{"compound": "MgMnCo2", "space_group": "P4/mmm", "method": "DFT (PBEsol)", "frequency of the lowest Γ-point optical mode (negative values denote imaginary frequencies) [cm⁻¹]": 194.3}
{"compound": "rhombohedral Bi₂Se₃", "system": "-1.2% uniaxial strain along [11-20]", "method": "r2SCAN+D3(BJ)", "c [Å]": 29.41, "ρ [g cm⁻³]": 7.532, "average nearest-neighbour interatomic distance [Å]": 2.889, "distance from bismuth to the closest atom in its first coordination shell [Å]": 2.844, "distance from bismuth to the furthest atom in its first coordination sphere [Å]": 3.072, "mean lateral strain ε_lat [%]": 0.387, "observed": "unstrained Bi2Se3 (Sb2Te3 type, R-3m): a = 4.14, c = 28.6 Å; unstrained Bi2Se3 (tetradymite, R-3m): density = 7.51 g/cm³"}
{"compound": "CaZnBr2", "space_group": "R-3m", "system": "on the lattice of CaHgBr2", "method": "evGW0@r2SCAN", "calculated lowest direct bandgap [eV]": 5.543}
{"compound": "TiSiC₂", "space_group": "R3m", "method": "WC", "hole conductivity effective mass (directional harmonic mean) [mₑ]": 1.375}
{"compound": "ordered Ti₀.₂₅Zr₀.₇₅", "space_group": "Pm-3m", "method": "DFT (PBEsol)", "room-temperature resistivity [μΩ-cm]": 39}
{"compound": "SrPdF₆ (strontium palladium fluoride)", "space_group": "Fm-3m", "method": "DFT-LDA", "remark": "doubtful", "average electron effective mass [mₑ]": 1.44}
{"compound": "SrPbTi₂O₆ (strontium lead titanium oxide)", "space_group": "Pmm2", "method": "r2SCAN meta-GGA", "remark": "doubtful: two programs disagree under PBEsol", "c [Å]": 4.068}
{"compound": "CsCdTlCl₆ (cesium cadmium thallium chloride)", "space_group": "P312", "system": "-0.75% biaxial strain in the (0001) plane", "method": "r2SCAN meta-GGA", "static k value": 7}
{"compound": "BaSbAsO₆", "space_group": "P312", "method": "SevenNet-l3i5+D3(BJ) (machine-learned potential)", "C44 [GPa]": 39.38, "Poisson's ratio (Hill)": 0.294, "aggregate compressional wave velocity VP [km s⁻¹]": 5.476, "speed of sound (shear waves, polycrystal) [km s⁻¹]": 2.957, "elastic Debye temperature θD [K]": 399.1}
{"compound": "K2HgSnSe4", "space_group": "I-42m", "system": "+1.5% biaxial strain in the (001) plane", "method": "HSE06 hybrid DFT", "length of lattice vector a [Å]": 8.314, "c [Å]": 7.040, "ρ [g cm⁻³]": 4.868, "average nearest-neighbour interatomic distance [Å]": 2.808, "distance from mercury to the closest atom in its first coordination shell [Å]": 2.727, "distance from mercury to the furthest atom in its first coordination sphere [Å]": 2.727, "observed": "unstrained K2HgSnSe4 (tetragonal): density = 5.237 g/cm³ (203 K, X-ray density); unstrained K2HgSnSe4 (I-42m): a = 8.068, c = 6.95 Å (diffraction)"}
{"compound": "Nb-Co compound Nb₂Co", "space_group": "I4/mmm", "method": "r2SCAN meta-GGA", "ρ [g cm⁻³]": 8.588, "average nearest-neighbour interatomic distance [Å]": 2.652, "length of lattice vector a [Å]": 2.875, "c [Å]": 11.45, "average of the 14 shortest interatomic distances from the Nb site [Å]": 2.991}
{"compound": "V-Ir compound V₂Ir₃", "space_group": "Immm", "system": "at 12 GPa", "method": "r2SCAN meta-GGA", "length of lattice vector a [Å]": 2.687, "b [Å]": 3.619, "ρ [g cm⁻³]": 16.93, "average nearest-neighbour interatomic distance [Å]": 2.597, "average of the 12 shortest interatomic distances from the Ir site [Å]": 2.664}
{"compound": "Ta-Au-Co compound TaAuCo", "space_group": "P6₃/mmc", "method": "DFT (PBEsol)", "remark": "doubtful", "density of states within about 0.2 eV of the Fermi energy [states/eV per atom]": 0.767}
{"compound": "Sr-Ag-Ga compound SrAgGa", "space_group": "Imm2", "method": "r2SCAN meta-GGA", "calculated energy gap [eV]": 0.0}
{"compound": "La3SnO", "space_group": "Pm-3m", "system": "+0.8% biaxial strain in the (001) plane", "method": "SevenNet-0 (machine-learned potential)", "remark": "without LO-TO splitting", "ω_max(Γ) [cm⁻¹]": 168}
{"compound": "L12 Ni3Fe", "space_group": "Pm-3m", "system": "-2% uniaxial strain along [110]", "method": "HSE06 hybrid DFT", "magnetic moment [μ_B/atom]": 1.5, "observed": "unstrained Ni3Fe (Pm-3m): saturation moment per atom = 1.183 μB (magnetic induction)"}
{"compound": "TiZrPtSe6", "space_group": "P312", "method": "r2SCAN+rVV10", "frequency of the lowest Γ-point optical mode (negative values denote imaginary frequencies) [cm⁻¹]": -38.58}
{"compound": "CsPdBr3", "space_group": "C2/m", "system": "+4.5% biaxial strain in the (100) plane", "method": "optB88-vdW", "cell volume per atom [Å^3/atom]": 37}
{"compound": "LaAgAs", "space_group": "P63/mmc", "method": "HISS", "frequency of the lowest Γ-point optical mode (negative values denote imaginary frequencies) [cm⁻¹]": 59.63}
{"compound": "antiperovskite Mn₃SnN", "space_group": "Pm-3m", "method": "HSEsol", "calculated energy gap [eV]": 0.0}
{"compound": "PtIn2", "space_group": "Fm-3m", "system": "+1.5% shear strain between [110] and [001]", "method": "DFT (PBEsol)", "density of states within about 0.2 eV of the Fermi energy [states/eV per atom]": 0.378, "average Fermi velocity [10⁵ m/s]": 11.38, "E(ε) − E(0) [meV/atom]": 0.511, "shearing stress [GPa]": 0.465}
{"compound": "YSc3C2", "space_group": "R-3m", "method": "DFT (PBEsol)", "B0 [GPa]": 75}
{"compound": "RbBrF2", "space_group": "R-3m", "system": "-1.5% biaxial strain in the (0001) plane", "method": "DFT (PBEsol)", "remark": "without LO-TO splitting", "ω_max(Γ) [cm⁻¹]": 458}
{"compound": "V-Mo compound V₃Mo₅", "space_group": "P4/mmm", "system": "at 4 GPa", "method": "PET-OMat-S (machine-learned potential)", "remark": "without LO-TO splitting", "ω_max(Γ) [cm⁻¹]": 302}